Calculated properties

HfSi3C2Ge2 (P-4m2, no. 115) by OFR2 -> volume 15.1 Å³/atom
SnPb7Se4Te4 (Pm) by r²SCAN+rVV10 -> shortest distance from Sn to its first shell of neighbours 2.959 Å, longest distance from Sn to its first shell of neighbours 3.272 Å
Ga4Al3P3Sb4 (R3m, no. 160) by DFT (PBEsol) -> energy of formation -0.18 eV/atom
Na3LiGa4C4 (P-6m2, no. 187) by DFT (PBEsol) -> volume 14.6 Å³/atom
Sr2CrTaO6 (P4/mbm, no. 127), nonmagnetic calculation by PBEsol+SOC (remark: doubtful: it includes the strain energy of another functional's geometry) -> energy relative to the ferromagnetic start 600.8 meV per Cr atom
TaCu (Pm-3m, no. 221) by DFT-LDA -> density of states within about 0.2 eV of the Fermi level 0.499 states/eV per atom
Mn2OsSi (F-43m, no. 216), at the lattice parameters of Mn2FeSi by PBEsol+SOC -> calculated band gap 0.00 eV
ScNiNS (P4/mmm, no. 123) by mBEEF -> volume 13.1 Å³/atom
PtSn4 (Ccce) by SevenNet-l3i5 (machine-learned potential) -> volume 24.8 Å³/atom; vs experiment: volume 23.39 Å³/atom (diffraction)
Co4Pd3 (C2/m, no. 12), nonmagnetic calculation by DFT (PBEsol) (remark: doubtful) -> energy relative to the ferromagnetic start 322.7 meV per Co atom
Zn2Gd (Fd-3m, no. 227), [110] axis strained uniaxially by +1% by PET-OMat-S (machine-learned potential) -> volume 19.7 Å³/atom
CsRb3P2F10 (Pmm2, no. 25) by r2SCAN meta-GGA -> volume 19.5 Å³/atom
NaLiCa2Cl6 (R3, no. 146) by HSEsol -> calculated smallest direct gap 6.846 eV
CuAuAl2S4 (I-4), at 2 GPa by PBE0 -> calculated band gap 3.34 eV
Sc3Hf2TaPt6 (Cmmm) by optB88-vdW (remark: doubtful: it includes the strain energy of another functional's geometry) -> energy of formation -1.03 eV/atom
spinel ZnGa2O4 (Fd-3m) by HSE06 hybrid DFT -> calculated band gap 4.34 eV
Ni3AgCu2Al2 (Pmmm) by AM05 (remark: doubtful: it includes the strain energy of another functional's geometry) -> energy of formation -0.29 eV/atom
TiN (P-6m2) by DFT (PBEsol) -> elastic constant C12 162.0 GPa, elastic constant C13 90.85 GPa, elastic constant C33 757.7 GPa, elastic constant C44 116.2 GPa, largest spin moment on one atom 0.343 μB, Poisson's ratio (Hill average) 0.245; vs experiment: TiN (Fm-3m): Poisson's ratio 0.19 (polycrystal, 298 K)
Mg2MnAs2O8 (P-1, no. 2) by r2SCAN meta-GGA -> hole mass (harmonic mean over directions) 4.947 m_e, largest spin moment on one atom 4.527 μB
CrNiAl2 (P4/mmm, no. 123) by PBEsol+DMFT -> largest lasting moment of a d shell in the paramagnet 2.402 μB, largest instantaneous moment of a d shell 2.947 μB
C6Cl4S4 (P21/c), +1.2% uniaxial strain along [001] by rVV10 -> hole mass (harmonic mean over directions) 2.825 m_e, energy relative to the unstrained cell 0.034 meV/atom, uniaxial stress, positive in tension 0.024 GPa
Mg3SnSe4 (I-42m, no. 121) by r2SCAN meta-GGA -> density 3.649 g/cm³, mean distance to the nearest neighbour 2.617 Å, lattice constant a 6.170 Å, lattice constant c 12.13 Å, mean distance from the Mg site to its 4 nearest neighbours 2.586 Å
Ir2CoPt (P4mm), spins 90° spiral by DFT (PBEsol) -> density of states within about 0.4 eV of the Fermi level 1.288 states/eV per atom, largest spin moment on one atom 1.251 μB
Sc3Ga2Al2N7 (R3m, no. 160) by r2SCAN meta-GGA -> volume 9.9 Å³/atom